DFT results

* ZrSnS$_{4}$ (P2/m), atomically thin sheet, number of layers: 1: DFT-r2SCAN conduction band minimum below the vacuum level 6.26 eV
* clinocervantite (antimony tetroxide), (001) facet, 14.3 Å thick film: rev-vdW-DF2 theoretical bandgap energy 0.00 eV; vs experiment: bulk SbO2 (phase not stated): optical gap 2.95 eV (UV spectroscopy)
* Sn2PbGeSe4, sheet: SCAN (remark: doubtful: it includes the strain energy of another functional's geometry) enthalpy of mixing from the two-dimensional end members SnGeSe$_{2}$ and SnPbSe$_{2}$ of the same structure type -0.327 meV atom⁻¹
* fluorite CdF2 (Fm-3m): DFT-r2SCAN B$_{0}$ 113 GPa; vs experiment: bulk modulus 106 GPa
* Hf3S5Te (Cm): PBE+D3(BJ) average volume per atom 23.1 Å^3/atom
* InAl$_{2}$AsSb$_{2}$ (Cm), (010) facet, 4.4 Å thick film: HSE06+D3(BJ) ionization energy 5.60 eV
* TiFeB2 (Pmn21), (100) surface, 7.5 Å film: DFT-r2SCAN (remark: not the ground state) electronic density of states near the Fermi level (within about 0.2 eV) 0.499 states/eV per atom, spin polarisation of the electronic states near the Fermi level 23.26 %, highest spin moment of any atom 1.995 μ_B
* tantalum carbide, film, in (110) orientation,, approximately 8 Å thick: DFT-r2SCAN (remark: doubtful) electronic density of states near the Fermi level (within about 0.2 eV) 0.383 states/eV per atom
* BAlAsSb (R3m), (11$\bar{2}$0) facet, 5.8 Å thick film: DFT-r2SCAN (remark: doubtful: it includes the strain energy of another functional's geometry) surface formation energy 0.86 J m⁻²
* bismuth selenobromide (Pnma): DFT-PBEsol electron effective mass 0.28 m_e
* 6R-lead iodide: PBE+D3(BJ) lattice parameter a 4.553 Å, length of lattice vector c 21.16 Å, ρ$_{calc}$ 6.046 g/cc, mean NN distance 3.240 Å, mean interlayer d-spacing 7.052 Å; vs experiment: a = 4.557, c = 20.937 Å (diffraction); PbI2 (P-3m1): density 6.16 g/cm³ (specific gravity)
* SnSi$_{5}$C$_{6}$ (P31m), neutral C vacancy (site 2 of 3), 36-atom supercell, referenced to the pure elements: MACE-MPA-0 (machine-learned potential) defect formation enthalpy ΔH$_{f}$ 2.25 eV
* PbBi (P4/mmm), (110) facet, 12.5 Å thick film: PW91 workfunction 3.92 eV
* Mo6PtAl (Pm-3), Ga substituting for Pt, 1 in 4: DFT-PBEsol ΔE$_{sub}$ 0.22 eV
* tungsten disilicide, film, in (110) orientation,, ca. 11 Å thick, outermost tungsten exchanged for molybdenum: DFT-PBE workfunction 4.34 eV
* germanium, neutral F interstitial defect, 32-atom supercell: PBE+D3(BJ) electronic density of states near the Fermi level (within about 0.4 eV) 0.114 states/eV per atom
* rhombohedral tungsten disulfide, atomically thin sheet, number of layers: 1: vdW-DF cleavage energy 0.36 J m⁻²
* HfZrS3Te (P3m1): optB88-vdW electronic density of states near the Fermi level (within about 0.4 eV) 0.200 states/eV per atom
* cesium hafnium chloride (Fm$\bar{3}$m), (111) facet, 5.9 Å thick film: HSE06@PBE theoretical E$_{g}$^dir 5.927 eV; vs experiment: bulk Cs2HfCl6 (Fm-3m): optical gap 5.6 eV (powder, photoluminescence excitation maximum of the intrinsic 375 nm emission)
* Sc$_{2}$GaAlS$_{6}$ (R3): DFT-r2SCAN theoretical largest energy gap near the Fermi level 1.891 eV, theoretical highest occupied to lowest unoccupied eigenvalue gap 1.891 eV
* PdNiGeSi (Pmm2): DFT-PBEsol frequency of the lowest Γ-point optical mode (negative values denote imaginary frequencies) 107.4 cm-1
* 1T-tin diselenide (P$\bar{3}$m1): DFT (LDA) (remark: doubtful: it includes the strain energy of another functional's geometry) heat of formation -0.33 eV per atom; vs experiment: formation enthalpy -125 kJ/mol (298 K)
* Na$_{2}$Ga$_{2}$Se$_{3}$ (C2/m), Se-site Cl (site 1 of 2), 1 of 12 replaced: PBE+D3 (remark: doubtful: the moment doesn't fit the electron count, so bands are partly filled on this k-mesh) cell spin magnetic moment 0.875 μ_B, highest spin moment of any atom 0.301 μ_B
* InAlN$_{2}$ (P3m1), (11$\bar{2}$0) facet, 5.0 Å thick film: DFT-PBEsol conduction band minimum below the vacuum level 4.53 eV